Crystal & Space group & Case & Functional & Result & observed \\
\hline
Ca$_{2}$CdSnCl$_{8}$ & P4mm, no. 99 & - & PBE+D3(BJ) & a-axis length 4.974 Å; unit-cell parameter c 13.24 Å; ρ 3.016 g cm⁻³; mean nearest-neighbour (NN) spacing 2.702 Å; shortest center-to-vertex distance in the Ca coordination polyhedron 2.640 Å; distance from Ca to its farthest first-shell neighbor 3.517 Å & - \\
β-silicon nitride & - & -1.5% biaxial strain in the (10-10) plane & WC & m$_{h}$* (harmonic average over directions) 0.987 m0 & - \\
Al$_{3}$Sb$_{2}$As & P3m1, no. 156 & - & DFT (LDA) & electron band mass 0.11 m0 & - \\
HfSSe & - & ultrathin sheet, on the lattice of MoSSe & MACE-MPA-0 (machine-learned potential) & minimum optical phonon frequency ω$_{min}$ at the Γ point (imaginary modes negative) 68.60 cm⁻¹ & - \\
BaMn$_{2}$Sb$_{2}$ & I4/mmm, no. 139 & - & DFT-HSE06 & largest local magnetic moment (spin contribution) 4.185 Bohr magnetons & ordered moment = 3.83 μB (tetragonal ThCr2Si2-type, single crystal, for Mn, 6 K, single-crystal neutron diffraction) \\
barium zinc fluoride & Cmc2$_{1}$, no. 36 & - & DFT-r2SCAN & average volume per atom 14.8 A^3/atom & volume = 14.93 Å³/atom (290 K, diffraction) \\
CaZnO$_{2}$ & I4$_{1}$/amd, no. 141 & - & MACE-MPA-0 (machine-learned potential) & average volume per atom 12.2 A^3/atom & - \\
KScHf$_{2}$O$_{6}$ & C2/m, no. 12 & - & MACE-MPA-0 (machine-learned potential) & bulk elastic modulus 93 GPa & - \\
HfGeTe$_{4}$ & Cmc2$_{1}$, no. 36 & +1.5% biaxial strain in the (010) plane, other dimensions held & PBE+D3(BJ) & mean nearest-neighbour (NN) spacing 2.748 Å; shortest center-to-vertex distance in the Hf coordination polyhedron 2.820 Å; distance from Hf to its farthest first-shell neighbor 3.027 Å & - \\
Zn$_{2}$GeSiN$_{4}$ & P2$_{1}$, no. 4 & +1.5% biaxial strain in the (001) plane & DFT-PBEsol & distance from Ge to its farthest first-shell neighbor 1.878 Å; strain along the (001) plane normal -0.997 % & - \\
SnSi3O8 & C2 & -1.2% biaxial strain in the (001) plane & DFT-PBEsol & distance from Sn to its farthest first-shell neighbor 1.950 Å; strain along the (001) plane normal 0.005 % & - \\
CoNi$_{2}$Mn & P2/m, no. 10 & - & DFT-PBEsol & average distance from the Mn site to its 12 nearest neighbors 2.471 Å & - \\